With hybrid DFT (HSE06), we obtain for TaV2Rh3Ni6 in C2/m (biaxially strained by +1.5% in the (100) plane) an average DOS within approximately ±0.4 eV of the Fermi level of 0.460 states/eV per atom, an energy difference ΔE with respect to the unstrained lattice of 7.996 meV/atom and an average in-plane normal stress (+ tensile, − compressive) of 6.879 GPa. Calculations on Ta2MoOs in Fm-3m (+4.5% biaxial strain parallel to (111), zero out-of-plane strain) with DFT (LDA) yield a calculated VBM–CBM gap of 0.00 eV. With TPSS, we obtain for RbKAuBr4 in Pmmm an average DOS within approximately ±0.2 eV of the Fermi level of 0.413 states/eV per atom. With DFT (r2SCAN), we obtain for ordered Cs0.5K2.5Sb in P3m1 an average electron effective mass of 0.17 m₀. Calculations on MgAl2SiO6 in R3 with hybrid DFT (HSE06) yield an average electron effective mass of 0.39 m₀. With DFT-PBEsol, we obtain for CsSnSbBr6 in P312 a second-order elastic constant C33 of 8.84 GPa, a second-order elastic constant C44 of 4.68 GPa, a Poisson's ratio (Voigt–Reuss–Hill average) of 0.393, a polycrystalline longitudinal sound velocity of 1.885 km s⁻¹, a transverse wave speed c_T in a polycrystalline solid of 0.792 km s⁻¹ and a Θ_D (elastic) of 76.68 K. Calculations on MnGe in P213 with r2SCAN-L yield a calculated VBM–CBM gap of 0.00 eV. Experimentally, it has a band gap of 0 eV (a metal, no gap). Calculations on Sr2Bi2O2S3 in C2/m with MACE-MPA-0 (machine-learned potential) yield an average volume per atom of 23.6 Å3/atom. With DFT-PBEsol, we obtain for KSmSe2 in R-3m (lattice parameters set to KSmTe2 values) an average DOS within approximately ±0.2 eV of the Fermi level of 2.343 states/eV per atom, a Fermi-surface average of v_F of 0.431 10⁵ m/s, a degree of spin polarisation around E_F of 99.80 % and a maximum site-projected spin moment of 5.256 μ_B. Calculations on Mo4Au3O12 in Im-3 (+2% biaxial strain parallel to (001), zero out-of-plane strain) with DFT-PBEsol yield an average DOS within approximately ±0.4 eV of the Fermi level of 0.318 states/eV per atom, an energy difference ΔE with respect to the unstrained lattice of 14.24 meV/atom and an average in-plane normal stress (+ tensile, − compressive) of 9.655 GPa. With DFT-PBEsol, we obtain for ordered YGa0.5Al0.5 in P4/mmm a bulk modulus B of 70 GPa. Calculations on L10 FeNi (uniaxial strain ε = +1.2% along [001]) with DFT (r2SCAN) yield a magnetic moment of 1.71 Bohr magnetons per atom. In the lab, unstrained FeNi (alloy, Fm-3m) shows a saturation moment per atom of 1.64 μB (magnetic induction). Calculations on α-B2O3 in P3121 (started as P31) with DFT (LDA) (remark: doubtful: it includes the strain energy of another functional's geometry) yield an enthalpy of formation of -2.74 eV per atom. Experimentally, it has a formation enthalpy of -2.6398 eV/atom (hexagonal, 298 K). Calculations on Ti3Al4 in I4/mmm with LAK (remark: doubtful: it includes the strain energy of another functional's geometry) yield an enthalpy of formation of -0.23 eV per atom. Calculations on Al8PAs3Sb4 in C2 (uniaxial strain ε = +1.5% along [010]) with DFT (r2SCAN) yield an average electron effective mass of 0.34 m₀. Calculations on C8H6S2 in P21/c with r2SCAN+D3(BJ) yield a Hill-averaged shear modulus G_H of 3.01 GPa, a modulus of elasticity (Hill average) of 8.28 GPa and a Poisson's ratio (Voigt–Reuss–Hill average) of 0.375. Calculations on NiAuSn in I4/mmm with DFT-PBEsol yield an average volume per atom of 17.0 Å3/atom. Calculations on C5H5NO3S in P21/c (under an applied pressure of 2 GPa) with r2SCAN+D3(BJ) yield a unit-cell parameter a of 5.024 Å, a lattice constant b of 14.70 Å, a c lattice constant of 7.657 Å, a mass per unit volume of 2.009 g/cm3, a mean distance to the closest neighbouring atom of 1.194 Å and a shortest center-to-vertex distance in the C coordination polyhedron of 1.075 Å. When C5H5NO3S (P21/c) is measured, a = 5.428 Å (single crystal, 298 K, single-crystal X-ray diffraction, on the paper's own axes). With DFT (LDA), we obtain for C6H5FN2 in P-1 (remark: doubtful) a hole conductivity effective mass (directional harmonic mean) of 4.476 m₀. Calculations on RbLiMoO4 (rubidium lithium molybdate) in P31c with DFT (r2SCAN) yield an average volume per atom of 17.9 Å3/atom. Calculations on Mg3Cd2BeSe6 in P3m1 with DFT-PBEsol yield a calculated VBM–CBM gap of 1.25 eV. Calculations on HfZrGa2 in C2 with DFT-PBEsol yield an average DOS within approximately ±0.4 eV of the Fermi level of 0.598 states/eV per atom. Calculations on CsClF2 in P63/mmc with BLYP yield a bulk modulus B of 14 GPa. With PBEsol+DMFT, we obtain for Co3P in I-4 (on the lattice of Mn3P) a maximum long-time d-shell magnetic moment in the paramagnetic phase of 0.664 μ_B, a largest instantaneous d-shell moment m_inst of 1.548 μ_B and a quasiparticle mass enhancement of 1.866.